PBEsol gives cerium gallate (CeGaO3) in #167 a unit-cell parameter a of 5.505 Å, a c-axis lattice parameter of 13.16 Å, a mass density of 7.435 g/cm^3, a mean nearest-neighbour distance of 2.048 Å and an average distance between Ce and its 3 nearest neighbours of 2.359 Å. Experimentally, CeGaO3 (perovskite) has a density of 7.333 g/cm³ (from unit-cell volume). HSE06 gives cadmium sulfide (CdS) in #8 a unit-cell parameter a of 7.221 Å, a b-axis lattice constant of 4.168 Å, a c-axis lattice parameter of 13.79 Å, a mass density of 4.695 g/cm^3, a mean nearest-neighbour distance of 2.550 Å and an average distance between Cd and its 4 nearest neighbours of 2.551 Å. When CdS (P63mc) is measured, the density is 4824 kg/m³. r2SCAN gives TaW4Mo in P21/m a unit-cell parameter a of 5.524 Å, a b-axis lattice constant of 4.497 Å, a c-axis lattice parameter of 7.799 Å, a mass density of 17.35 g/cm^3, a mean nearest-neighbour distance of 2.729 Å and a β (conventional cell) of 90.02 degrees. r2SCAN gives a Sb-on-Ge substitution (4-fold site) in Ir4ScSr2Ge3 in #115 (site fraction 1/12) a unit-cell parameter a of 4.198 Å, a c-axis lattice parameter of 11.03 Å, a mean dopant-site bond length (CN = 4) of 2.840 Å and a lattice volume change on a per-atom basis of 0.586 %. r2SCAN predicts that an Ag-on-Fe substitution in CuAl2-type diiron boride (site fraction 1/16) has a unit-cell parameter a of 5.136 Å, a c-axis lattice parameter of 4.283 Å, a mean dopant-site bond length (CN = 15) of 2.584 Å and a lattice volume change on a per-atom basis of 2.959 %. rVV10 gives Br substituting for S (site 2 of 2) in SeS in P212121 (1 in 16) a unit-cell parameter a of 6.757 Å, a b-axis lattice constant of 7.551 Å, a c-axis lattice parameter of 8.419 Å, a mean dopant-site bond length (CN = 2) of 2.839 Å and a lattice volume change on a per-atom basis of 2.090 %. r2SCAN+rVV10 gives CoSeBr in #2 a unit-cell parameter a of 3.430 Å, a b-axis lattice constant of 6.144 Å and a c-axis lattice parameter of 6.276 Å. r2SCAN predicts that Nb3CaO6 in #71 has a unit-cell parameter a of 6.677 Å, a b-axis lattice constant of 7.080 Å and a c-axis lattice parameter of 10.28 Å. r2SCAN predicts that a Ga-on-Ge substitution (4-fold site) in AgNi4La2Ge3 in #21 (site fraction 1/9) has a unit-cell parameter a of 5.955 Å, a b-axis lattice constant of 5.981 Å, a c-axis lattice parameter of 9.812 Å, a mean dopant-site bond length (CN = 4) of 2.575 Å and a lattice volume change on a per-atom basis of 0.156 %. r2SCAN predicts that MnCuYGe2 in #119 has a unit-cell parameter a of 4.053 Å and a c-axis lattice parameter of 10.62 Å. r2SCAN predicts that an Ag-on-Ir substitution in Al5IrTi in #123 (site fraction 1/4) has a unit-cell parameter a of 4.162 Å, a c-axis lattice parameter of 6.589 Å, a mean dopant-site bond length (CN = 8) of 2.568 Å and a lattice volume change on a per-atom basis of 0.997 %. r2SCAN predicts that W substituting for Sb in Cu3SbS4 in Pmn21 (1 in 4) has a unit-cell parameter a of 7.541 Å, a b-axis lattice constant of 6.507 Å, a c-axis lattice parameter of 6.255 Å, a mean dopant-site bond length (CN = 4) of 2.248 Å and a lattice volume change on a per-atom basis of -0.871 %. HSE06+D3 predicts that CdI2-type silicon disulfide has a unit-cell parameter a of 3.258 Å, a c-axis lattice parameter of 5.969 Å, a mass density of 2.791 g/cm^3, a mean nearest-neighbour distance of 2.288 Å and a mean interlayer d-spacing of 5.969 Å. Measurements on SiS2 (orthorhombic, Ibam) find a density of 2.02 g/cm³. r2SCAN predicts that Pb4SeTe3 in #2 has a unit-cell parameter a of 4.559 Å, a b-axis lattice constant of 7.886 Å, a c-axis lattice parameter of 7.895 Å, a mass density of 8.006 g/cm^3, a mean nearest-neighbour distance of 3.177 Å and an average distance between Se and its 6 nearest neighbours of 3.132 Å. r2SCAN+D3(BJ) gives a Ti-on-Ga substitution in gallium(II) sulfide (GaS) in #166 (12.5% Ti-doped) a unit-cell parameter a of 3.617 Å, a c-axis lattice parameter of 23.11 Å, a mean dopant-site bond length (CN = 4) of 2.395 Å and a lattice volume change on a per-atom basis of 1.075 %. r2SCAN predicts that Cl substituting for Te (site 2 of 2) in Y6As2PTe3 in P-1 (1 in 9) has a unit-cell parameter a of 4.157 Å, a b-axis lattice constant of 8.529 Å, a c-axis lattice parameter of 9.498 Å, a mean dopant-site bond length (CN = 6) of 3.155 Å and a lattice volume change on a per-atom basis of -0.855 %. r2SCAN predicts that a Ga-on-Mo substitution (6-fold site) in Mo3B2 in #127 (site fraction 1/18) has a unit-cell parameter a of 5.998 Å, a c-axis lattice parameter of 3.159 Å, a mean dopant-site bond length (CN = 6) of 2.414 Å and a lattice volume change on a per-atom basis of -0.007 %. PBEsol predicts that Zn4ScLa in #216 has a unit-cell parameter a of 7.586 Å. r2SCAN gives a Cd-on-In substitution in InPd2Zr3 in #123 (site fraction 1/4) (remark: doubtful: the k-mesh, or the interpolation on it, may be too coarse) a unit-cell parameter a of 3.128 Å, a c-axis lattice parameter of 11.95 Å and a mean dopant-site bond length (CN = 12) of 3.134 Å. r2SCAN gives a Ga-on-Al substitution in Al2Ca3P4 in #15 (site fraction 1/8) a unit-cell parameter a of 12.63 Å, a b-axis lattice constant of 9.825 Å, a c-axis lattice parameter of 6.458 Å, a mean dopant-site bond length (CN = 4) of 2.395 Å and a lattice volume change on a per-atom basis of 0.031 %. r2SCAN predicts that MgPtAgGa in F-43m has a unit-cell parameter a of 6.323 Å, a mass density of 10.43 g/cm^3, a mean nearest-neighbour distance of 2.738 Å and a minimum nearest-neighbour distance of 2.738 Å. PBEsol predicts that AgUCsSe3 in #63 has a unit-cell parameter a of 4.169 Å, a b-axis lattice constant of 15.69 Å, a c-axis lattice parameter of 10.67 Å, a mass density of 6.812 g/cm^3, a mean nearest-neighbour distance of 2.787 Å and a minimum nearest-neighbour distance of 2.568 Å. When AgUCsSe3 (Cmcm) is measured, a = 4.219 Å (single crystal, 153 K, single-crystal X-ray diffraction, on the paper's own axes). r2SCAN predicts that HgCd3Se4 in #31 has a unit-cell parameter a of 8.693 Å, a b-axis lattice constant of 7.528 Å and a c-axis lattice parameter of 7.100 Å. r2SCAN gives a P-on-O substitution (site 6 of 8) in NbTaAl2O8 in #8 (6.25% P-doped) a unit-cell parameter a of 12.16 Å, a b-axis lattice constant of 3.759 Å, a c-axis lattice parameter of 6.674 Å, a mean dopant-site bond length (CN = 2) of 2.331 Å and a lattice volume change on a per-atom basis of 3.354 %.